Simulation summary

Compound	Symmetry	System	Functional	Remark	Calculated energy band gap [eV]	experiment
ordered Sn$_{0.5}$Si$_{0.5}$O$_2$	No. 149	biaxial ε$_∥$ = -3%, (0001) plane	PBEsol0	-	4.26	-
Ti$_2$CSn MAX phase	No. 194	-	r2SCAN+SOC	-	0.00	-
mercury oxide	No. 154	-	LDA (VWN)	-	1.05	HgO (montroydite, Pnma): band gap = 1.9 eV
C$_3$I$_3$N$_3$	No. 167	P = 1.5 GPa	DD-r2SCANH	-	4.37	-
phosphorus	No. 229	-	HSE12s	-	0.00	P (orthorhombic layered black phosphorus, Cmce): band gap = 0.3 eV (electrical measurements)
Mn$_2$Mo$_3$Pt$_2$Ni$_3$	No. 123	biaxial ε$_∥$ = -1%, (110) plane	r2SCAN	doubtful	0.00	-
NbSiSe	No. 129	biaxial ε$_∥$ = -1.6%, (001) plane	HSE06+D3(BJ)	-	0.00	-
promethium sesquioxide	No. 164	-	LDA	-	0.00	-
Cs$_2$TlAlCl$_6$	No. 225	under biaxial strain of +1.5% in the (111) plane, other dimensions fixed	AM05	-	3.89	-
BaZrN$_2$	No. 129	-1.5% [001] uniaxial strain	HSE06	-	2.07	unstrained BaZrN2 (P4/nmm): band gap = 1.97 eV (polycrystal, optical absorption edge)
Co$_3$Ag$_2$Cu	No. 12	-	SCAN+rVV10	-	0.00	-
Tl$_3$AsS$_3$	No. 160	biaxial ε$_∥$ = +1.6%, (0001) plane	LAK	-	1.52	-
PbMg$_2$Se$_2$Te	No. 71	+2.25% [001] uniaxial strain	PBEsol	-	0.41	-
BaPbMnZn$_2$As$_2$O$_2$	No. 107	-	r2SCAN	-	0.00	-
trititanium aluminide	No. 223	-	r2SCAN+D3(BJ)-ATM	-	0.00	Ti3Al (P63/mmc): band gap = 0 eV (metallic, no gap)
MoMnTe$_4$	No. 164	-	MGGAC	-	0.00	-